WMoN2 in P3m1 was studied in PET-OMat-S (machine-learned potential), where its GH equals 64.60 GPa, its Young's modulus (Voigt–Reuss–Hill average) equals 180.0 GPa, its C11 equals 342.5 GPa, its C12 equals 228.5 GPa, its C13 equals 205.6 GPa and its C33 equals 624.0 GPa.
Within PET-MAD-S 1.6 (machine-learned potential), In4PSb3 in P-4m2 is found to have a GH of 22.75 GPa, a Young's modulus (Voigt–Reuss–Hill average) of 58.87 GPa, a C11 of 83.19 GPa, a C12 of 21.69 GPa, a C13 of 37.84 GPa and a C33 of 66.82 GPa.
Sc2Al3GaN6 in P4mm was studied in SevenNet-0 (machine-learned potential), where its GH equals 143.5 GPa, its Young's modulus (Voigt–Reuss–Hill average) equals 356.1 GPa, its C11 equals 450.0 GPa, its C12 equals 112.2 GPa, its C13 equals 141.5 GPa and its C33 equals 371.7 GPa.
Within PET-OMAD-S (machine-learned potential), fcc gold is found to have a GH of 17.57 GPa, a Young's modulus (Voigt–Reuss–Hill average) of 50.86 GPa, a C11 of 176.6 GPa, a C12 of 152.9 GPa, a C44 of 22.94 GPa and a ν_VRH of 0.447. Measurements on Au (Fm-3m) find a shear modulus of 28.5 GPa (polycrystal, hard drawn), a Young's modulus of 78 GPa (isotropic), a C11 of 186 GPa (fcc), a C12 of 163.1 GPa (single crystal, 300 K, adiabatic), a C44 of 42 GPa (fcc) and a Poisson's ratio of 0.423 (polycrystal, drawn rod, static lateral contraction).
YLi2B2C in I4/mmm was studied in PET-OMat-S (machine-learned potential), where its GH equals 38.13 GPa, its Young's modulus (Voigt–Reuss–Hill average) equals 98.77 GPa, its C11 equals 139.0 GPa, its C12 equals 113.6 GPa, its C13 equals 12.04 GPa and its C33 equals 177.0 GPa.
NbBPb2 in R3m was studied in PET-OMat-S (machine-learned potential) (remark: doubtful: it relaxed to a cell whose proportions differ from the given one's by over 8%), where its GH equals 10.53 GPa, its Young's modulus (Voigt–Reuss–Hill average) equals 27.18 GPa, its C11 equals 127.0 GPa, its C12 equals 57.01 GPa, its C13 equals 0.61 GPa and its C33 equals 2.02 GPa.
Within PET-OMAD-S (machine-learned potential), Li2InGa2As in P3m1 is found to have a GH of 15.86 GPa, a Young's modulus (Voigt–Reuss–Hill average) of 42.75 GPa, a C11 of 72.98 GPa, a C12 of 49.40 GPa, a C13 of 27.90 GPa and a C33 of 69.56 GPa.
Within PET-OMat-S (machine-learned potential), NaYSi2O6 in P4/mmm (at 4 GPa) is found to have a GH of 150.6 GPa, a Young's modulus (Voigt–Reuss–Hill average) of 373.5 GPa, a C11 of 385.6 GPa, a C12 of 152.8 GPa, a C13 of 180.3 GPa and a C33 of 356.9 GPa.
CdS in P63/mmc was studied in PET-OMAD-S (machine-learned potential), where its GH equals 15.74 GPa, its Young's modulus (Voigt–Reuss–Hill average) equals 44.25 GPa, its C11 equals 103.9 GPa, its C12 equals 65.17 GPa, its C13 equals 57.36 GPa and its C33 equals 135.7 GPa. In experiments on CdS (P63mc), the Young's modulus is 45 GPa. In experiments on CdS (hexagonal, P63mc), the shear modulus is 15 GPa (293 K, polycrystal average from single-crystal data).
Within SevenNet-l3i5 (machine-learned potential), PbFe2TiO6 in R3 is found to have a GH of 46.65 GPa, a Young's modulus (Voigt–Reuss–Hill average) of 125.3 GPa, a C11 of 233.4 GPa, a C12 of 121.7 GPa, a C13 of 80.09 GPa and a C33 of 187.0 GPa.
Mn2GaAl2Si in P4mm was studied in PET-OMat-S (machine-learned potential), where its GH equals 60.45 GPa, its Young's modulus (Voigt–Reuss–Hill average) equals 155.5 GPa, its C11 equals 183.2 GPa, its C12 equals 106.7 GPa, its C13 equals 63.32 GPa and its C33 equals 260.0 GPa.
Within GFN1-xTB (tight binding), h-boron nitride is found to have a GH of 79.67 GPa, a Young's modulus (Voigt–Reuss–Hill average) of 197.6 GPa, a C11 of 843.5 GPa, a C12 of 240.0 GPa and a C13 of 1.30 GPa. In the lab, it shows a Young's modulus of 84.83 GPa (α, ceramic, 298 K, hot-pressed, parallel to pressing direction), a C11 of 811 GPa (hexagonal layered, inelastic x-ray scattering) and a C12 of 169 GPa (single crystal, 300 K). In the lab, BN (zincblende, F-43m) shows a shear modulus of 399 GPa (single crystal, Brillouin scattering).
Sn3ZrS4Se4 in P-3m1 was studied in PET-OMAD-S+D3(BJ) (machine-learned potential), where its GH equals 24.87 GPa, its Young's modulus (Voigt–Reuss–Hill average) equals 62.68 GPa, its C11 equals 120.3 GPa, its C12 equals 35.19 GPa, its C13 equals 22.89 GPa and its C33 equals 43.02 GPa.
LiAu2 in P-3m1 was studied in PET-OMat-S (machine-learned potential), where its GH equals 17.29 GPa, its Young's modulus (Voigt–Reuss–Hill average) equals 48.71 GPa, its C11 equals 140.2 GPa, its C12 equals 103.6 GPa, its C13 equals 54.00 GPa and its C33 equals 116.5 GPa.
Within PET-OMat-S (machine-learned potential), Ir2Ni2GeSi3 in Pm is found to have a GH of 70.23 GPa, a Young's modulus (Voigt–Reuss–Hill average) of 185.6 GPa, a ν_VRH of 0.321, a polycrystalline longitudinal sound velocity of 5.213 km/s, a polycrystalline shear wave velocity of 2.676 km/s and a θD^el of 370.8 K.
B6AsSb5 in P3m1 was studied in SevenNet-0 (machine-learned potential), where its GH equals 43.99 GPa, its Young's modulus (Voigt–Reuss–Hill average) equals 117.5 GPa, its C11 equals 187.0 GPa, its C12 equals 89.33 GPa, its C13 equals 79.38 GPa and its C33 equals 200.0 GPa.
Hf2VN3 in P-3m1 was studied in PET-MAD-S 1.6 (machine-learned potential), where its GH equals 141.1 GPa, its Young's modulus (Voigt–Reuss–Hill average) equals 355.9 GPa, its C11 equals 417.1 GPa, its C12 equals 153.5 GPa, its C13 equals 168.0 GPa and its C33 equals 418.9 GPa.
CoCu in P63/mmc was studied in PET-OMat-S (machine-learned potential), where its GH equals 68.14 GPa, its Young's modulus (Voigt–Reuss–Hill average) equals 180.3 GPa, its C11 equals 289.4 GPa, its C12 equals 157.3 GPa, its C13 equals 86.77 GPa and its C33 equals 294.4 GPa.
In2SeS in P21/m was studied in PET-OMAD-S+D3(BJ) (machine-learned potential), where its GH equals 20.31 GPa, its Young's modulus (Voigt–Reuss–Hill average) equals 53.65 GPa and its ν_VRH equals 0.321.
Within rev-vdW-DF2, WMoTe4 in P-6m2 is found to have a GH of 31.72 GPa, a Young's modulus (Voigt–Reuss–Hill average) of 74.93 GPa, a C11 of 125.6 GPa, a C12 of 27.82 GPa and a C13 of 11.23 GPa.
NaLaSn2O6 in Fm-3m (at 12 GPa) was studied in PET-MAD-S 1.6 (machine-learned potential), where its GH equals 110.1 GPa, its Young's modulus (Voigt–Reuss–Hill average) equals 284.0 GPa, its C11 equals 429.4 GPa, its C12 equals 123.3 GPa and its C44 equals 88.06 GPa.
Cs2AgAlBr6 in Fm-3m was studied in PBE, where its GH equals 6.01 GPa, its Young's modulus (Voigt–Reuss–Hill average) equals 16.55 GPa, its C11 equals 25.99 GPa, its C12 equals 20.47 GPa and its C44 equals 10.06 GPa.
lanthanum lutetium oxide (LaLuO3) in P3m1 was studied in LDA, where its GH equals 36.41 GPa, its Young's modulus (Voigt–Reuss–Hill average) equals 101.0 GPa, its C11 equals 241.5 GPa, its C12 equals 171.6 GPa and its C13 equals 102.0 GPa.
Within PET-MAD-S 1.6 (machine-learned potential), Ga2AlNSb2 in I-4m2 is found to have a GH of 24.12 GPa, a Young's modulus (Voigt–Reuss–Hill average) of 64.74 GPa, a C11 of 86.96 GPa, a C12 of 59.04 GPa, a C13 of 55.99 GPa and a C33 of 100.3 GPa.
Within PBE, zinc-blende SiGe is found to have a GH of 55.28 GPa, a Young's modulus (Voigt–Reuss–Hill average) of 133.0 GPa, a C11 of 130.2 GPa, a C12 of 46.73 GPa and a C44 of 66.69 GPa.
Within SevenNet-0 (machine-learned potential), MnFeCo6 in P4/mmm is found to have a GH of 55.75 GPa, a Young's modulus (Voigt–Reuss–Hill average) of 147.3 GPa, a C11 of 164.9 GPa, a C12 of 118.0 GPa, a C13 of 121.0 GPa and a C33 of 184.5 GPa.
TiNb4Ru5 in P4/mmm was studied in PET-OMat-S (machine-learned potential), where its GH equals 61.43 GPa, its Young's modulus (Voigt–Reuss–Hill average) equals 168.7 GPa, its C11 equals 316.6 GPa, its C12 equals 168.4 GPa, its C13 equals 184.2 GPa and its C33 equals 288.9 GPa.
Zn2HfSiO6 in R3 was studied in MACE-MPA-0 (machine-learned potential), where its GH equals 28.47 GPa, its Young's modulus (Voigt–Reuss–Hill average) equals 79.49 GPa, its C11 equals 278.9 GPa, its C12 equals 121.6 GPa, its C13 equals 51.58 GPa and its C33 equals 186.5 GPa.
TaNbTe5 in Pm was studied in PET-OMAD-S (machine-learned potential), where its GH equals 20.13 GPa, its Young's modulus (Voigt–Reuss–Hill average) equals 53.61 GPa, its ν_VRH equals 0.332, its polycrystalline longitudinal sound velocity equals 3.570 km/s, its polycrystalline shear wave velocity equals 1.792 km/s and its θD^el equals 183.8 K.
ScTaB4 in Pmmm was studied in MACE-MPA-0 (machine-learned potential), where its GH equals 214.2 GPa and its Young's modulus (Voigt–Reuss–Hill average) equals 503.5 GPa.
Within MACE-MPA-0 (machine-learned potential), MgZnSiO4 in I212121 is found to have a GH of 42.35 GPa, a Young's modulus (Voigt–Reuss–Hill average) of 112.9 GPa, a ν_VRH of 0.333, a polycrystalline longitudinal sound velocity of 6.799 km/s, a polycrystalline shear wave velocity of 3.404 km/s and a θD^el of 499.4 K.
Cd4SSeTe2 in Pm was studied in MACE-MPA-0 (machine-learned potential), where its GH equals 13.67 GPa, its Young's modulus (Voigt–Reuss–Hill average) equals 36.64 GPa, its ν_VRH equals 0.341, its polycrystalline longitudinal sound velocity equals 3.274 km/s, its polycrystalline shear wave velocity equals 1.610 km/s and its θD^el equals 169.3 K.